DFT results

crystal & symmetry & case & measured & method & remark & result \\
\hline
Sc$_{2}$Au$_{3}$Ag (1 1 0) & P4mm & 9.9 Å slab & - & HSEsol & - & density of electronic states g(E) within roughly 0.2 eV on either side of the Fermi level 0.439 states/eV per atom \\
TiSi$_{2}$C$_{3}$ (11$\bar{2}$0) & P3m1 & 6.3 Å slab & - & HSE06 & - & calculated minimum direct band gap 1.756 eV \\
PbSn$_{5}$Se$_{2}$S$_{4}$ & C2 & - & - & PBEsol & - & volume 24.9 Å3/atom \\
Mg$_{2}$Fe$_{3}$Sn & R$\bar{3}$m & lead dopant on a magnesium site (PbMg), 1 in every 8 substituted & - & PBEsol+DMFT & - & largest long-lived d-shell local moment in the paramagnetic state 1.820 μ_B; maximum equal-time d-shell moment 2.314 μ_B \\
CoIn$_{4}$ & Pm$\bar{3}$m & - & - & r2SCAN & - & bulk modulus B$_{0}$ 62 GPa \\
CuPS3 & P42/mnm & Sn substituting for P, 1 in 8 & undoped CuPS3 (P42/mnm): band gap 2.2 eV (298 K, UV-vis diffuse reflectance) & HSE06 & - & calculated largest gap near E$_{F}$ 2.163 eV; calculated energy separation between the highest filled and lowest empty states 0.000 eV \\
Mg2Ir3Zn6 & - & (100) film, about 9 Å thick (on the ordered crystal's own axes), with Cd for the outermost Mg & - & BEEF-vdW & - & workfunction 4.38 eV \\
Ca$_{3}$Sn$_{5}$GeP$_{6}$ & Cm & - & - & r²SCAN+rVV10 & - & reflectance R at λ = 589 nm 43.17 %; index of refraction n for 589 nm light 4.333; extinction coefficient κ (λ = 589 nm) 1.435; index of refraction n for 193 nm light 0.641; extinction coefficient κ (λ = 193 nm) 2.186 \\
MoGaO$_{4}$ & I4$_{1}$md & - & - & r2SCAN & - & formation enthalpy -2.03 eV/atom \\
Cs$_{2}$Mg$_{2}$KTlTe$_{4}$ & Cm & - & - & r2SCAN & - & volume 42.0 Å3/atom \\
Mg$_{3}$Cd$_{3}$S$_{2}$Se$_{4}$ & Cm & neutral selenium vacancy (VSe) (site 4 of 4), vs. pure elements, 36 atoms/cell & - & r2SCAN & - & E$_{form}$ 3.89 eV \\
Sr$_{2}$PdAg (0 1 0) & P2$_{1}$/m & 4.6 Å slab & - & HSE06 & - & workfunction 2.75 eV \\
La$_{5}$GeSe$_{4}$ & I4/m & neutral lanthanum vacancy (VLa) (next to 1 Ge and 5 Se), vs. pure elements, 30 atoms/cell & - & OFR2 & doubtful: it includes the strain energy of another functional's geometry & E$_{form}$ 2.90 eV \\
Hf$_{6}$Zr$_{2}$Ti$_{2}$Se$_{19}$Cl & - & 2D form & - & PBEsol & - & unit-cell parameter a 7.326 angstrom; b-axis length 15.96 angstrom; thickness d from the bottommost to the topmost atom 3.325 angstrom \\
ZrFe$_{2}$Al & Immm & - & - & HSE06 & - & calculated E$_{gap}$ 0.00 eV \\
MgMnBi$_{2}$S$_{4}$Br$_{2}$ (1 0 0) & C2/m & 12.5 Å slab & - & PBEsol & not the ground state & net magnetization 0.50 μB per atom \\